Simulation summary

| Compound | Symmetry | System | Method | Remark | Result | measured |
|---|---|---|---|---|---|---|
| Sc2BN3 | P-3m1, No. 164 | - | DFT (LDA) | - | formation energy from the elements -1.14 eV atom⁻¹ | - |
| SnPBr | P3m1, No. 156 | - | rVV10 | without LO-TO splitting | highest Γ-point phonon frequency 289 cm^-1 | - |
| InAgK2Cl6 | Fm-3m, No. 225 | - | HSE06@PBE | - | calculated band gap 2.23 eV | - |
| TiMo2 | Fmmm | +2% uniaxial strain along [010], other dimensions held | DFT-PBEsol | - | calculated band gap 0.00 eV | - |
| SnCd2Se2Te | P3m1 | at 3 GPa | DFT (LDA) | - | DOS within ~0.2 eV of EF 0.137 states/eV per atom | - |
| tetragonal TiCaO3 | I4/mcm, No. 140 | uniaxially strained by +2.25% along [100], zero transverse strain | DFT-PBEsol | - | strain energy per atom 5.094 meV/atom; uniaxial stress σ (positive in tension) 6.432 GPa | - |
| WMoCrN3 | R32 | - | SCAN | - | total magnetic moment per atom 0.43 μB per atom | - |
| PbZrO3 | Amm2 | +3% biaxial strain in the (100) plane | DFT-PBEsol | - | length of lattice vector a 4.027 Å; b lattice parameter 6.037 Å; c lattice constant 6.177 Å; mass density 7.661 g/cm^3; average distance from each atom to its closest neighbor 2.087 Å; minimum first-shell distance around Pb 2.323 Å | PbZrO3 (Amm2): a = 4.134, b = 5.89, c = 5.897 Å (diffraction, on the paper's own axes); unstrained PbZrO3 (Pbam): density 8.3 g/cm³ |
| Zr2LaNaO6 | Pmma, No. 51 | (010) in-plane biaxial strain of +3.6%, no out-of-plane cell relaxation | DFT (r2SCAN) | - | strain energy per atom 37.43 meV/atom; average in-plane stress (σxx + σyy)/2 (tensile > 0) 11.60 GPa | - |
| AlCuCs2I6 | Fm-3m, No. 225 | - | DFT-PBEsol | doubtful | DOS within ~0.2 eV of EF 0.135 states/eV per atom | - |
| ordered MgCl1.5Br0.5 | P3m1, No. 156 | - | HSE06@PBE | - | calculated minimum direct band gap 5.782 eV | - |
| Ge5Si9 | R3m, No. 160 | - | PET-MAD-S 1.6 (machine-learned potential) | - | polycrystalline shear modulus in the Voigt-Reuss-Hill approximation 50.27 GPa; E_VRH 125.0 GPa; stiffness matrix element C11 156.1 GPa; stiffness matrix element C12 48.47 GPa; stiffness matrix element C13 39.21 GPa; stiffness matrix element C33 163.0 GPa | - |
| Fe3Ru3La2Si4 | P2/m, No. 10 | -1.5% strain applied along the [010] axis | DFT-PBEsol | - | total magnetic moment per atom 0.31 μB per atom | - |
| Ge3TiO8 | Immm, No. 71 | - | DFT-PBEsol | - | average volume per atom 9.7 Å^3/atom | - |
| AlGa3Y4N8 | P3m1, No. 156 | - | PET-OMat-S (machine-learned potential) | - | bulk modulus 123 GPa | - |
| ZrHfO4 | Pnc2 | - | MACE-MPA-0+D3(BJ) (machine-learned potential) | - | formation energy from the elements -3.66 eV atom⁻¹ | - |
| Pd2Pt3Fe | Pmmm, No. 47 | - | DFT-PBE | - | total magnetic moment per atom 0.66 μB per atom | - |
| W2MoSi6 | C2/m | +1% biaxial strain in the (010) plane, other dimensions held | DFT (r2SCAN) | - | lowest zone-center optical phonon frequency (negative if imaginary) 127.5 cm^-1 | - |
| Sn2Cu3Ag3 | Pmm2, No. 25 | +1% equibiaxial strain in (001) | DFT-PBEsol | - | average volume per atom 16.2 Å^3/atom | - |
| WSeTe | Pnnm, No. 58 | - | r²SCAN+rVV10 | doubtful: it includes the strain energy of another functional's geometry | formation energy from the elements -0.32 eV atom⁻¹ | - |
| ZrSnF6 | - | two-dimensional (2D) nanosheet, strained -0.5% along both in-plane axes | DFT-PBEsol | - | electron affinity χ 2.01 eV | - |
| Al4MoNb | F222, No. 22 | - | DFT-PBE | - | average volume per atom 16.1 Å^3/atom | - |
| Al2Ga5InS8 | P3m1, No. 156 | - | DFT (LDA) | - | average electron effective mass 0.61 m_e | - |
| Cd2MgS3 | P6_3mc, No. 186 | -2% equibiaxial strain in (10-10) | DFT-PBE | - | average volume per atom 24.6 Å^3/atom | - |
| TiSiC2 | P3m1, No. 156 | - | DFT (r2SCAN) | - | formation energy from the elements -0.27 eV atom⁻¹ | - |
| Pb2SeSO6 | Pm, No. 6 | -1% equibiaxial strain in (010) | DFT-PBEsol | - | average volume per atom 14.8 Å^3/atom | - |
| SnGeS2TeSe | - | two-dimensional (2D) nanosheet, uniaxially strained in-plane by +1%, normal to a shortest lattice vector | PBE+rVV10L | doubtful | DOS within ~0.2 eV of EF 0.230 states/eV per atom | - |
| ordered Mo0.5W0.5N | P-6m2, No. 187 | +2.4% equibiaxial strain in (10-10) | PET-MAD-S 1.6 (machine-learned potential) | - | strain energy per atom 19.52 meV/atom; average in-plane stress (σxx + σyy)/2 (tensile > 0) 12.97 GPa | - |
| Co2Mn | I4/mcm | - | DFT-PBE | - | total magnetic moment per atom 0.86 μB per atom | - |
| VNbO5 | Cm, No. 8 | at 4 GPa | DFT-PBEsol | - | average electron effective mass 1.10 m_e | - |
| Zn3SeTe2 | P3m1 | - | DFT-PBE | - | hole conductivity effective mass (directional harmonic mean) 0.177 m_e; polycrystalline shear modulus in the Voigt-Reuss-Hill approximation 23.50 GPa; E_VRH 60.35 GPa; stiffness matrix element C11 82.36 GPa; stiffness matrix element C12 30.58 GPa | - |
| MgGeO2 | Amm2, No. 38 | at 5 GPa | DFT-PBEsol | - | length of lattice vector a 2.967 Å; b lattice parameter 3.063 Å; c lattice constant 9.650 Å; mass density 4.883 g/cm^3; average distance from each atom to its closest neighbor 1.972 Å; minimum first-shell distance around Ge 1.938 Å | - |